DFT results

| compound | symmetry | case | theory | calculated energy gap [eV] | experiment |
|---|---|---|---|---|---|
| NiCuSn4 | P4/mmm | +3.6% shear deformation between [110] and [001] | PBEsol | 0.0 | - |
| CuZr3N | Pmmm | - | HSE06 | 0.0 | - |
| AlTaO4 (aluminium tantalate) | I41/a | - | HSE06 | 5.3 | - |
| PbHgSe2 | R3m | - | HSE06 | 1.1 | - |
| LaYGaZn | F-43m | - | OFR2 | 0.0 | - |
| GaAl2N3 | Cmc21 | - | HSE06 | 4.8 | GaAl2N3 (alloy, P63mc): band gap = 4.87 eV (film, optical transmittance and reflectance) |
| W3Mo | Immm | - | LDA | 0.0 | - |
| NaBaLaI6 | P3 | - | HSE06 | 3.9 | - |
| Sc2NiZnSi2 | Pmm2 | - | HISS | 0.0 | - |
| RbBeSb | P-6m2 | - | AM05 | 0.7 | - |
| CaAuLi | Imm2 | pressurized to 3 GPa | r2SCAN+SOC | 0.0 | CaAuLi (Pnma) at ambient pressure: band gap = 0 eV (metallic, no gap) |
| TaNi6Cd | P4/mmm | keeping the TaNi6In lattice | MS0 | 0.0 | - |